Simulation summary

According to DFT (r2SCAN), TiW (space group Fd-3m) has a bulk resistivity at room temperature of 21.3 μΩ cm.

At the DFT (PBEsol) level, SnCdCu2STe3 (space group Cm) (remark: without LO-TO splitting) shows a maximum zone-center phonon frequency (no LO-TO splitting) of 287 cm-1.

At the rVV10 level, YGaH6 (space group R-3m) (+2% biaxial strain in the (0001) plane, other dimensions held) shows a density of states within about 0.2 eV of the Fermi energy of 0.079 states/eV per atom, a strain energy of 3.363 meV per atom and an average in-plane normal stress (+ tensile, − compressive) of 3.302 GPa.

According to DFT (PBEsol), RbNaCdTe2 (space group I-4m2) has an orientationally averaged effective hole mass (harmonic average) of 0.301 m0, a G_H of 8.41 GPa, a Young's modulus (Voigt–Reuss–Hill average) of 21.93 GPa, an elastic constant C11 of 38.86 GPa and an elastic constant C12 of 10.11 GPa.

At the DFT (PBEsol) level, ZnLiSr (space group P4/nmm) shows a volume per atom of 26.5 Å^3/atom.

According to PET-OMat-S (machine-learned potential), Mo6W (space group R-3m) has a ΔE_f of 0.00 eV per atom.

According to SOGGA, AlTaSi (space group Fdd2) has a volume per atom of 15.1 Å^3/atom.

At the DFT (PBEsol) level, SnBeSb2 (space group I-42d) shows a calculated band gap of 0.00 eV.

According to DFT (PBEsol), Zn2Ni2Co3FeN2 (space group Fmmm) has a volume per atom of 10.1 Å^3/atom.

At the r²SCAN+SOC level, Rh4Pt3Ir (space group R-3m) shows a volume per atom of 14.4 Å^3/atom.

According to hybrid DFT (HSE06), In2Ru2LaB (space group P4/mmm) has a density of states within about 0.2 eV of the Fermi energy of 0.268 states/eV per atom, a G_H of 90.01 GPa, a Young's modulus (Voigt–Reuss–Hill average) of 220.5 GPa, an elastic constant C11 of 299.6 GPa, an elastic constant C12 of 72.58 GPa and an elastic constant C13 of 65.41 GPa.

At the PET-OMat-S (machine-learned potential) level, Cr2Sr2OSe2F2 (space group I4/mmm) (at 12 GPa) (remark: without LO-TO splitting) shows a maximum zone-center phonon frequency (no LO-TO splitting) of 552 cm-1.

According to MACE-MPA-0 (machine-learned potential), V3NbSc4Si4 (space group I-42m) has a frequency of the highest optical mode at Γ in the computed cell of 325.0 cm-1.

According to HISS, PtV2 (space group Fmmm) (on the lattice of V2Ni) has a lowest ω_opt(Γ) (< 0 if imaginary) of 115.1 cm-1.

At the DFT (PBEsol) level, RuLaBa2O6 (space group R-3) (-1% uniaxial strain along [11-20]) (remark: not the ground state) shows a highest spin moment of any atom of 1.666 Bohr magnetons, a strain energy of -0.109 meV per atom and a uniaxial tensile stress (negative in compression) of 0.112 GPa. In the lab, unstrained RuLaBa2O6 (P-1) shows an ordered moment of 1.96 μB (powder, for Ru, neutron diffraction).

At the hybrid DFT (HSE06) level, Cd2MgS3 (space group P-3m1) (-1.5% biaxial strain in the (0001) plane) shows a calculated band gap of 1.84 eV.

At the DFT (r2SCAN) level, TcKRb2O4 (space group I-4) (at 7.5 GPa) shows a relative volume change of -15.56 %.

At the HSE06+D3 level, oxygen (O) (space group Cmcm) (at 6 GPa) shows a calculated minimum vertical band gap of 1.982 eV.

At the MS-B86bl level, Pd5MgSe (space group P4/mmm) shows a ΔE_f of -0.43 eV per atom.

According to LDA+SOC, ReNbTa2 (space group Fm-3m) has a density of states within about 0.2 eV of the Fermi energy of 0.729 states/eV per atom and an average Fermi velocity of 6.355 10⁵ m/s.

According to hybrid DFT (HSE06), AuNb2C (space group P6_3/mmc) has a density of states within about 0.2 eV of the Fermi energy of 0.441 states/eV per atom.

At the hybrid DFT (HSE06) level, SnCdAsSb (space group I2_12_12_1) (remark: doubtful: it includes the strain energy of another functional's geometry) shows a ΔE_f of -0.13 eV per atom.

At the BLYP level, cubic LaFeO3 (space group Pm-3m) shows a magnetic moment per atom of 0.67 μB/atom. In experiments on LaFeO3 (orthorhombic perovskite, Pnma), the saturation moment per atom is 0.0088 μB (single crystal, in a saturating field, weak ferromagnetic moment of canted antiferromagnet, bulk).

According to DFT (r2SCAN), BaSrHgSb2 (space group Cmc21) has a lowest ω_opt(Γ) (< 0 if imaginary) of 32.07 cm-1.